When WFe2 (Fd-3m) is calculated with DFT (PBEsol), the volume is 11.8 Å³ per atom.
When Ta2V3Fe (R-3m) is calculated with r2SCAN+rVV10, the volume is 14.2 Å³ per atom.
We ran DFT (PBEsol) on K2HgBr2Cl2 (C2/m) and found that its volume is 30.8 Å³ per atom.
When KRb2BiF6 (R3) is calculated with DFT-LDA, the volume is 19.8 Å³ per atom. When KRb2BiF6 (Fm-3m) is measured, the volume is 20.56 Å³/atom (diffraction).
We ran r2SCAN meta-GGA on CdSb2 (I4122) and found that its volume is 32.1 Å³ per atom.
When Ta2MoSe4Te2 (P3m1) is calculated with r2SCAN+rVV10, the volume is 24.1 Å³ per atom.
We ran HSEsol on MoGe (Pm-3m) and found that its volume is 14.5 Å³ per atom.
When YbNi4Cd (F-43m) (-3% isotropic strain within the (111) plane) is calculated with r2SCAN+SOC, the volume is 13.3 Å³ per atom.
When ZrWS4 (P2/m) is calculated with r2SCAN+D3(BJ), the volume is 19.8 Å³ per atom.
When Pb3MgSnS5 (R3m) is calculated with DFT (PBEsol), the volume is 23.7 Å³ per atom.
We ran SevenNet-l3i5 (machine-learned potential) on TiWC (I41md) (remark: doubtful: it relaxed to a cell whose proportions differ from the given one's by over 8%) and found that its volume is 12.6 Å³ per atom.
We ran r2SCAN meta-GGA on elpasolite Cs2NaLuF6 and found that its volume is 18.0 Å³ per atom.